- Chevrel-phase Mo<sub>6</sub>LiSe<sub>8</sub> (R-3), +3% uniaxial strain along [1-100], other dimensions held: GGA-PBEsol (remark: doubtful) mean density of states in a window of roughly ±0.4 eV centred on E<sub>F</sub> 0.553 states/eV per atom
- Al<sub>2</sub>Nb<sub>3</sub>Ti<sub>3</sub>C<sub>4</sub> (P3m1): GGA-PBE volume 13.2 Å^3/atom
- ordered In<sub>0.5</sub>Ga<sub>0.5</sub>S (R3m): PBE+D3(BJ) volume 23.7 Å^3/atom
- AlBN<sub>2</sub> (P-4m2): r2SCAN0 computed bandgap 5.50 eV
- Al<sub>3</sub>Ru<sub>2</sub>Ta<sub>3</sub> (Pmm2): PET-OMat-S (machine-learned potential) (remark: without LO-TO splitting) highest-frequency Γ mode without LO–TO splitting 332 cm⁻¹
- phosgenite-type Pb<sub>2</sub>CO<sub>3</sub>Br<sub>2</sub>: GGA-PBEsol computed lowest direct band-gap energy E<sub>dir</sub> 2.703 eV
- Mo<sub>2</sub>Nb<sub>2</sub>Se<sub>5</sub>S (Pm), +2.4% biaxial strain in the (001) plane, other dimensions held: PET-OMAD-S (machine-learned potential) strain energy E<sub>s</sub> 11.87 meV atom⁻¹, direction-averaged in-plane stress σ<sub>ip</sub> (positive for tension) 4.035 GPa
- B6N5P (Cm), +2.4% biaxial strain in the (001) plane: GGA-PBE computed bandgap 1.91 eV
- ZrRuN2 (R-3m), +2% biaxial strain in the (0001) plane: PET-OMAD-S+D3(BJ) (machine-learned potential) lowest optical-branch frequency at the BZ center (negative for an imaginary mode) 138.3 cm⁻¹
- A15 niobium-germanium (Pm-3n): GGA-PBE volume 17.2 Å^3/atom; vs experiment: volume = 17.25 Å³/atom (diffraction)
- CoIrRu (P3m1), at 12 GPa: GGA-PBEsol mean density of states in a window of roughly ±0.4 eV centred on E<sub>F</sub> 1.168 states/eV per atom, maximum local spin moment 1.183 μB
- ordered PbS<sub>0.5</sub>Se<sub>0.5</sub> (P4/mmm), +1% uniaxial strain along [001]: GGA-PBE strain energy E<sub>s</sub> 0.952 meV atom⁻¹, uniaxial stress σ (positive in tension) 1.079 GPa